Computed values

Compound & Space group & Case & Theory & Remark & Result & measured \\
\hline
Pb2SnTiO6 & P4mm & - & PBEsol+U & - & hole conductivity effective mass (directional harmonic mean) 0.675 m_e & - \\
KNbO3 & P4mm & +2.25% biaxial strain in the (001) plane, other dimensions held & DFT (LDA) & - & ΔE vs. the undeformed cell 17.94 meV/atom; mean in-plane stress σ_∥ (positive = tensile) 10.14 GPa & - \\
HfZrTi2N4 & Pmmm & -0.8% biaxial strain in the (010) plane & DFT (PBE) & - & longest center-to-vertex distance in the N coordination polyhedron 2.224 Å; strain perpendicular to the (010) plane 0.307 % & - \\
AgGaSeS & I2_12_12_1 & on the lattice of AgInSeS & LAK & - & calculated minimum direct band gap 0.970 eV & AgGaSeS (alloy, I-42d): band gap 2.33 eV (nanostructure, UV-vis absorption edge extrapolation) \\
In4N3As & Pmm2 & at 10 GPa & DFT (PBEsol) & - & density of states within about 0.2 eV of the Fermi energy 0.103 states/eV per atom & - \\
cubic VFeSb & - & on the lattice of NbFeSb & DFT (PBEsol) & - & maximum spin magnetic moment on a single atom 0.000 μB & - \\
CdZnTe2 & P3m1 & - & DFT (PBE) & - & electron band mass 0.06 m_e & - \\
LaBiAl2O6 & P-3m1 & - & DFT (PBEsol) & - & hole conductivity effective mass (directional harmonic mean) 1.820 m_e & - \\
InGaPAs & P3m1 & -1.2% biaxial strain in the (0001) plane & DFT (r2SCAN) & - & ΔE vs. the undeformed cell 3.498 meV/atom; mean in-plane stress σ_∥ (positive = tensile) -1.873 GPa & - \\
TlNaNiF4 & I4mm & - & DFT (PBEsol) & - & average volume per atom 14.5 A^3/atom & - \\
ScAlO3 & R3c & - & revPBE & doubtful: it includes the strain energy of another functional's geometry & formation enthalpy -3.01 eV atom⁻¹ & - \\
Mo3ReS6Se2 & P3m1 & - & r2SCAN+D3(BJ) & - & formation enthalpy -0.81 eV atom⁻¹ & - \\